The (11-20) facet of ZnSiN2 (space group R-3m, no. 166) (8.5 Å thick) was studied in DFT-LDA, where its E_vac − E_CBM equals 3.97 eV. Within WC, the (11-20) surface of Fe2SeTe (space group P-6m2) (8.0 Å film) (remark: doubtful: it includes the strain energy of another functional's geometry) is found to have a γ_surf of 0.80 J/m^2. ordered Zn0.5Cd0.5O (space group P-4m2, no. 115) was studied in SevenNet-0 (machine-learned potential), where its Hill-averaged shear modulus G_H equals 27.59 GPa, its Hill-averaged Young's modulus equals 76.52 GPa, its Hill-averaged Poisson ratio equals 0.387, its isotropic aggregate V_P equals 5.001 km/s, its speed of sound (shear waves, polycrystal) equals 2.150 km/s and its elastic-constant Debye temperature T_D equals 296.0 K. Within revTPSS, a neutral Ge vacancy in GeSi2O6 (space group C2) (36-atom cell) is found to have a total magnetization of the cell of 4 μ_B and a largest atomic spin magnetic moment of 0.742 μ_B. V_Ti^0 (site 1 of 2) in HfZrTi4N6 (space group C2/m, no. 12) (24-atom supercell) was studied in r2SCAN meta-GGA, where its mean radial displacement of the defect's first coordination shell (positive outward) equals 0.090 Å and its largest displacement of a host atom equals 0.103 Å. Within DFT (PBE), a 2D form of IrRhAs2I2 is found to have a work function φ of 4.59 eV. The (010) facet of CoNiCu (space group Imm2, no. 44) (9.0 Å thick) was studied in EAM (force field), where its γ_surf equals 1.82 J/m^2. Within DFT (PBEsol), the (11-20) surface of LiVO2 (space group R-3m) (4.1 Å film) is found to have a nearest-neighbor distance averaged over all atoms of 1.915 Å, an extent of the slab's atomic coordinates along the surface normal of 2.814 Å and a shortest interatomic distance d_min of 1.882 Å. Ge2Ga2Te5 (space group P-3m1, no. 164) was studied in DFT-LDA, where its volume equals 25.8 Å³/atom. RuCo5Ni (space group Cm, no. 8) was studied in DFT (PBE), where its cell length a equals 8.384 Å, its unit cell dimension b equals 2.529 Å, its lattice parameter c equals 7.543 Å, its density equals 9.482 g/cm^3, its nearest-neighbor distance averaged over all atoms equals 2.488 Å and its interaxial angle β in the conventional cell equals 95.56 deg. Within r2SCAN+rVV10, the (010) facet of Ta4WTiC6 (space group C2/m, no. 12) (9.4 Å thick) is found to have a near-Fermi-level density of states (DOS, window half-width ≈ 0.2 eV) of 0.338 states/eV per atom. A neutral Co vacancy (4-fold site) in Co3S4 (space group I41/amd) (28-atom cell) was studied in DFT (PBEsol), where its mean radial displacement of the defect's first coordination shell (positive outward) equals 0.025 Å and its largest displacement of a host atom equals 0.048 Å. The (0001) facet of D019 Mg0.25Cd0.75 (12.6 Å thick) was studied in PET-OMat-S (machine-learned potential), where its γ_surf equals 0.36 J/m^2. The (11-20) facet of ordered Mg0.5Zn0.5O (space group R3m, no. 160) (6.5 Å thick) was studied in PBE0@PBE, where its E_vac − E_CBM equals 2.91 eV. Hf_Ta (site 3 of 3) in Ta3VO10 (space group Amm2, no. 38) (site fraction 1/9) was studied in r2SCAN meta-GGA, where its calculated width of the largest electronic gap close to E_F equals 1.927 eV and its calculated E_LUMO − E_HOMO equals 0.535 eV. The (110) facet of NiAg3 (space group P4/mmm, no. 123) (8.0 Å thick) was studied in DFT-LDA (remark: doubtful), where its near-Fermi-level density of states (DOS, window half-width ≈ 0.2 eV) equals 0.614 states/eV per atom. Measurements on Ti (P63/mmc) find a volume of 17.66 Å³/atom (diffraction). α-Ti (space group P63/mmc) was studied in DFT (PBE), where its volume equals 17.3 Å³/atom. Within DFT (PBE), ordered InAl0.5Ga0.5O3 (space group Cm, no. 8) is found to have a formation energy of -1.96 eV per atom. Within DFT (PBE), the (010) facet of HfZr2CN2 (space group Imm2, no. 44) (4.6 Å thick) is found to have a near-Fermi-level density of states (DOS, window half-width ≈ 0.2 eV) of 0.511 states/eV per atom. The (110) facet of B2 AlRu (space group Pm-3m, no. 221) (4.2 Å thick) was studied in BLYP (remark: doubtful: it includes the strain energy of another functional's geometry), where its γ_surf equals 1.62 J/m^2. Within r2SCAN meta-GGA, the (001) facet of Co3Ni2 (space group C2/m, no. 12) (7.7 Å thick) is found to have a work function φ of 4.44 eV. Within DFT (PBE), the (010) facet of orthorhombic Mo2C (12.1 Å thick) is found to have a γ_surf of 2.99 J/m^2. Within r2SCAN+D3(BJ), a neutral Te-on-Bi antisite (site 1 of 3) in Bi3SbS2Te4 (space group Cm) (30-atom cell) is found to have a mean radial displacement of the defect's first coordination shell (positive outward) of -0.048 Å and a largest displacement of a host atom of 0.238 Å. Within HSE06@PBE, a sheet of Sb2STe2 (space group R3m) (2 layers) is found to have a calculated band gap E_g of 0.63 eV.